Simulation summary

Sn3Ag2 (space group No. 164), -3% uniaxial strain along [11-20] by DFT (PBE) → lattice constant a 4.708 Å, lattice constant c 6.735 Å, density 7.547 g/cm³, mean distance to the nearest neighbour 2.907 Å, shortest distance from Sn to its first shell of neighbours 2.889 Å, longest distance from Sn to its first shell of neighbours 3.729 Å
TaFeS4 (space group No. 187), +4.5% biaxial strain in the (0001) plane by rev-vdW-DF2 → lattice constant a 3.392 Å, lattice constant c 11.37 Å, density 5.352 g/cm³, mean distance to the nearest neighbour 2.410 Å, shortest distance from Ta to its first shell of neighbours 2.494 Å, longest distance from Ta to its first shell of neighbours 2.494 Å
Mn2Dy3C6 (space group No. 176) by DFT (PBE) → lattice constant a 8.094 Å, lattice constant c 4.966 Å
Sb2B3N5 (space group R3m), +1% uniaxial strain along [0001] by DFT (PBEsol) → lattice constant a 2.837 Å, lattice constant c 41.03 Å, density 6.027 g/cm³, mean distance to the nearest neighbour 1.726 Å, shortest distance from B to its first shell of neighbours 1.504 Å, longest distance from B to its first shell of neighbours 1.716 Å
awaruite (FeNi3) by DFT (PBEsol) → lattice constant a 3.488 Å, density 9.072 g/cm³, mean distance to the nearest neighbour 2.467 Å; vs lab value: a = 3.552 Å (ordered Cu3Au type)
Pd2Te2SeS (space group No. 156) by PBE+D3(BJ) → lattice constant a 3.858 Å, lattice constant c 9.581 Å, density 7.787 g/cm³, mean distance to the nearest neighbour 2.579 Å
cubic perovskite KNiF3 (space group Pm-3m) by DFT (PBE) → lattice constant a 4.060 Å, density 3.842 g/cm³, mean distance to the nearest neighbour 2.198 Å, shortest distance from K to its first shell of neighbours 2.871 Å, longest distance from K to its first shell of neighbours 2.871 Å; vs lab value: a = 4.012 Å (perovskite, cubic or pseudocubic cell), density 3.986 g/cm³ (cubic perovskite, 298 K, X-ray density)
VMn2Cs3O6 (space group No. 2) by PBE+U → lattice constant a 6.980 Å, lattice constant b 8.495 Å, lattice constant c 8.747 Å
PdIr2 (space group No. 139), +0.8% biaxial strain in the (001) plane by DFT (PBEsol) → lattice constant a 2.742 Å, lattice constant c 11.46 Å, density 18.93 g/cm³, mean distance to the nearest neighbour 2.675 Å, shortest distance from Pd to its first shell of neighbours 2.742 Å, longest distance from Pd to its first shell of neighbours 2.762 Å
TiNi4As2 (space group P42/mnm) by DFT (PBEsol) → lattice constant a 6.868 Å, lattice constant c 3.713 Å, density 8.202 g/cm³, mean distance to the nearest neighbour 2.364 Å, shortest distance from Ni to its first shell of neighbours 2.298 Å, longest distance from Ni to its first shell of neighbours 2.550 Å
CdPbS2O6 (space group No. 6), +1% uniaxial strain along [001] by DFT (PBEsol) → lattice constant a 4.359 Å, lattice constant b 5.229 Å, lattice constant c 6.272 Å, density 5.893 g/cm³, mean distance to the nearest neighbour 1.733 Å, shortest distance from Cd to its first shell of neighbours 2.381 Å
Fe2SrP4O14 (space group No. 2), no spin by DFT (PBEsol) → lattice constant a 4.692 Å, lattice constant b 6.954 Å, lattice constant c 7.553 Å, density 3.841 g/cm³, mean distance to the nearest neighbour 1.611 Å; vs lab value: Fe2SrP4O14 (P-1): a = 4.795, b = 7.108, c = 7.83 Å (diffraction, on the paper's own axes)
PbMgGe2N4 (space group No. 8), at 7.5 GPa by DFT (PBE) → lattice constant a 8.956 Å, lattice constant b 5.556 Å, lattice constant c 5.163 Å, density 6.727 g/cm³, mean distance to the nearest neighbour 1.916 Å, shortest distance from Pb to its first shell of neighbours 2.270 Å
K5NBr2 (space group No. 123), at 2 GPa by DFT (PBE) → lattice constant a 4.634 Å, lattice constant c 11.36 Å, density 2.514 g/cm³, mean distance to the nearest neighbour 3.040 Å, shortest distance from K to its first shell of neighbours 2.804 Å, longest distance from K to its first shell of neighbours 3.724 Å
Ge9Si (space group No. 160) by DFT (PBEsol) → lattice constant a 3.995 Å, lattice constant c 48.85 Å, density 5.031 g/cm³, mean distance to the nearest neighbour 2.437 Å
CoMgO2 (space group No. 47) by DFT (LDA) → lattice constant a 2.852 Å, lattice constant b 2.969 Å, lattice constant c 4.156 Å, density 5.437 g/cm³, mean distance to the nearest neighbour 2.059 Å, shortest distance from Mg to its first shell of neighbours 2.059 Å